Calculated properties

Compound & Symmetry & System & Theory & Remark & Result & experimental value \\
\hline
YCoNiB2 & I-4m2 & - & PBEsol & - & C33 162.7 GPa; C44 131.8 GPa; direction-averaged Drude plasma frequency 4.710 eV; intraband plasma frequency ωp (E ∥ ab) 4.162 eV; c-axis Drude plasma frequency 5.648 eV; ρ0λ averaged over transport directions 10.74 10⁻¹⁶ Ω m² & - \\
AgPt & P4/nmm & - & MACE-MPA-0 (machine-learned potential) & - & wavenumber of the lowest-lying optical phonon at the Brillouin zone centre (negative if imaginary) 70.94 cm-1 & - \\
In3GaAlN5 & R3m & - & r²SCAN & - & me* 0.08 m_0 & - \\
PbZrP2O8 & P-3m1 & - & SevenNet-0 (machine-learned potential) & - & cell volume per atom 14.8 A^3/atom & - \\
LaY2LuO6 & P3m1 & - & AM05 & - & cell volume per atom 13.8 A^3/atom & - \\
PtSiS & Pca2_1 & - & r²SCAN & - & wavenumber of the lowest-lying optical phonon at the Brillouin zone centre (negative if imaginary) 119.2 cm-1; mean electronic dielectric constant ε∞ 13.57; polarization-averaged long-wavelength refractive index 3.683 & - \\
KCuO & Cmcm & - & PBEsol & - & cell volume per atom 21.0 A^3/atom & KCuO (I-4m2): volume = 19.82 Å³/atom (diffraction) \\
Pb4SSe2Te & P4/mmm & - & r²SCAN & - & cell volume per atom 30.2 A^3/atom & - \\
Cs2CoS2F & P-3m1 & [0001] axis strained uniaxially by +0.75% & HSE06 & - & theoretical energy band gap 2.22 eV & - \\
Fe3Co4Ge2 & P-3m1 & - & HISS & doubtful & cell volume per atom 12.1 A^3/atom & - \\
MgLuNO & Pmma & - & r2SCAN+D3(BJ)-ATM & without LO-TO splitting & highest optical phonon frequency at Γ 553 cm-1 & - \\
Ta2VCo2Cu & C2/m & - & r²SCAN & - & cell volume per atom 13.2 A^3/atom & - \\
H2As2ZrO6 & P-3 & - & r2SCAN+D3(BJ) & - & density 3.941 g/cc; average nearest-neighbor distance ⟨dNN⟩ 1.647 Å; unit-cell parameter a 5.428 Å; average nearest-neighbor distance around As (CN = 4) 1.632 Å & - \\
ZrNiGe half-Heusler & - & -1.5% equibiaxial strain in (001) & PBEsol+DMFT & - & theoretical energy band gap 0.57 eV & - \\
chalcopyrite ZnGeP2 & - & - & HSE06 & - & theoretical energy band gap 1.91 eV & band gap = 2.0 eV (single crystal, absorption edge and electroreflectance) \\
TiMoCN & P-6 & - & BEEF-vdW & - & formation enthalpy -0.45 eV atom⁻¹ & - \\
Mn3Sn & Fm-3m & - & vdW-DF-cx & not the ground state & electronic DOS in a window of about ±0.2 eV centered on the Fermi energy 1.382 states/eV per atom; mean carrier speed at the Fermi energy 2.283 10⁵ m/s; degree of spin polarisation around EF -52.58 %; largest local magnetic moment (spin contribution) 3.106 μB & Mn3Sn (hexagonal, AB-stacked breathing kagome, P63/mmc): ordered moment = 3 μB (for Mn, neutron diffraction) \\
TaTi3C2N2 & P4/mmm & - & PBEsol & - & electronic DOS in a window of about ±0.2 eV centered on the Fermi energy 0.348 states/eV per atom; Voigt–Reuss–Hill shear modulus 215.6 GPa; polycrystalline Young's modulus (Hill) 523.2 GPa; C11 655.4 GPa; C12 123.9 GPa; C13 127.5 GPa & - \\
Cu2NiAl3 & P4/mmm & - & PBEsol & - & wavenumber of the lowest-lying optical phonon at the Brillouin zone centre (negative if imaginary) 121.8 cm-1; ab-plane electron-phonon resistivity at 300 K 7.712 μΩ-cm; phonon-limited electrical resistivity ρc at 300 K 8.611 μΩ-cm; λe-ph 0.299; electronic mean free path at T = 300 K 19.12 nm & - \\
CsIrS2 & R-3m & - & r²SCAN & - & hole conductivity effective mass (directional harmonic mean) 0.795 m_0 & - \\
TaFeRh2 & P4/mmm & using the TaRuRh2 cell parameters & HISS & doubtful; without LO-TO splitting & highest optical phonon frequency at Γ 274 cm-1 & - \\
ordered Si0.5Ge0.5 & I2_12_12_1 & - & GW (G0W0 from PBE) & - & theoretical Eg^dir 1.086 eV & - \\
MoAl & P4/mmm & - & r²SCAN & - & density 6.729 g/cc; average nearest-neighbor distance ⟨dNN⟩ 2.698 Å; unit-cell parameter a 2.698 Å; unit cell dimension c 4.168 Å; average nearest-neighbor distance at the 12-coordinate Mo site 2.783 Å & - \\
Pt2SSe & P-4m2 & -3% uniaxial strain along [110], other dimensions held & mBJ & - & theoretical Eg^dir 0.661 eV & - \\
Ti2GaB6 & R-3m & - & r²SCAN & - & cell volume per atom 8.7 A^3/atom & - \\
BaCdOPo & P63mc & - & HSE06 & - & theoretical energy band gap 1.51 eV & - \\
La2AgIn3 & Cm & - & AM05 & - & electronic DOS in a window of about ±0.2 eV centered on the Fermi energy 0.755 states/eV per atom & - \\
LiVCoAl & F-43m & +1.2% equibiaxial strain in (001) & PBEsol & without LO-TO splitting & highest optical phonon frequency at Γ 524 cm-1 & - \\
PbHfO3 & R3m & -0.75% equibiaxial strain in (0001) & PET-OMat-S+D3(BJ) (machine-learned potential) & - & strain energy 1.437 meV per atom; half-trace of the in-plane stress tensor (compression negative) -2.164 GPa & - \\
KSbTe2 & P4mm & - & TASK & - & theoretical Eg^dir 0.538 eV & - \\
Ti2Au2NiCuZn2 & P-4m2 & - & PBEsol & - & electronic DOS in a window of about ±0.2 eV centered on the Fermi energy 0.659 states/eV per atom & - \\
AlSbAs2 & Cm & - & PBEsol & doubtful & mean carrier speed at the Fermi energy 10.42 10⁵ m/s & - \\